DFT results

We ran PET-OMat-S (machine-learned potential) on Cu<sub>2</sub>KRbC<sub>4</sub> [Pmmm] (superlattice, 2/2 stacking) and found that its volume is 24.3 Å3/atom.
When In<sub>2</sub>Ru<sub>4</sub>WTa [R-3m] (superlattice, 1/1 stacking) is calculated with HSE06, the volume is 15.5 Å3/atom.
When Cu<sub>4</sub>ScGd [Pmma] (superlattice, 1/1 stacking) is calculated with PBEsol, the volume is 16.2 Å3/atom.
When InTiCu<sub>6</sub> [Pmm2] (superlattice, 1/1 stacking) is calculated with HSE06, the volume is 13.6 Å3/atom.
We ran PBEsol on Mg2CoRhGa3 [P2/m] (2 + 2 superlattice) and found that its volume is 15.8 Å3/atom.
We ran LDA on GaCuZr [P6<sub>3</sub>/mmc] and found that its volume is 15.7 Å3/atom.
We ran LDA on tetragonal GeP [I4mm] and found that its volume is 17.5 Å3/atom. As measured, GeP (C2/m) has a volume of 20.75 Å³/atom (90 K, diffraction).
When CaPdAlSi [R3m] is calculated with PBEsol, the volume is 20.1 Å3/atom.
When MgO (magnesia) [Fm-3m] is calculated with rigid-ion Morse (force field), the volume is 9.5 Å3/atom. When MgO (Fm-3m) is measured, the volume is 9.34 Å³/atom (296 K, diffraction).
When A15 Cr<sub>3</sub>Ge is calculated with SevenNet-0 (machine-learned potential), the volume is 12.0 Å3/atom.
When Gd2B3C2 [Cmmm] is calculated with r2SCAN, the volume is 12.5 Å3/atom.
We ran LDA on ZrRb<sub>2</sub>I<sub>3</sub>Br<sub>3</sub> [R-3m] (superlattice, 2/2 stacking) and found that its volume is 33.9 Å3/atom.
We ran r2SCAN on Co6NiPt [P4/mmm] (1 + 1 superlattice) and found that its volume is 11.5 Å3/atom.
We ran PET-OMAD-S (machine-learned potential) on VNbIn<sub>2</sub>O<sub>8</sub> [C2/m] (superlattice, 2/2 stacking) and found that its volume is 14.2 Å3/atom.
We ran GFN1-xTB (tight binding) on 4H-germanium carbide and found that its volume is 12.4 Å3/atom.
We ran PBEsol on CuZr<sub>4</sub>As [P4/mcc] and found that its volume is 18.9 Å3/atom.
We ran WC on Ni2ZnHgGa2 [Pmmm] (1 + 1 superlattice) and found that its volume is 15.9 Å3/atom.
When Co<sub>4</sub>Mn<sub>2</sub>SiGe [P4/nmm] (superlattice, 2/2 stacking) is calculated with PBEsol, the volume is 11.0 Å3/atom.
When IrBaS<sub>2</sub> [Cmcm] is calculated with r2SCAN+rVV10, the volume is 24.4 Å3/atom.
When Cu<sub>2</sub>Ni<sub>3</sub>Co<sub>3</sub> [Pmm2] (superlattice, 1/1 stacking) is calculated with MACE-MPA-0 (machine-learned potential), the volume is 11.2 Å3/atom.
When Cu<sub>2</sub>CaBaAsSb [Pmm2] (superlattice, 2/2 stacking) is calculated with r2SCAN, the volume is 24.7 Å3/atom.
When Zn<sub>4</sub>SSe<sub>3</sub> [I-42m] is calculated with PET-OMAD-S+D3(BJ) (machine-learned potential), the volume is 20.9 Å3/atom.
We ran Stillinger-Weber (force field) on HgZnCd<sub>2</sub>S<sub>4</sub> [Pm] (superlattice, 1/1 stacking) and found that its volume is 23.6 Å3/atom.
We ran PBEsol on cubic monocalcium silicate perovskite [Pm-3m] and found that its volume is 9.1 Å3/atom. Experimentally, CaSiO3 (P-1) has a volume of 13.36 Å³/atom (diffraction).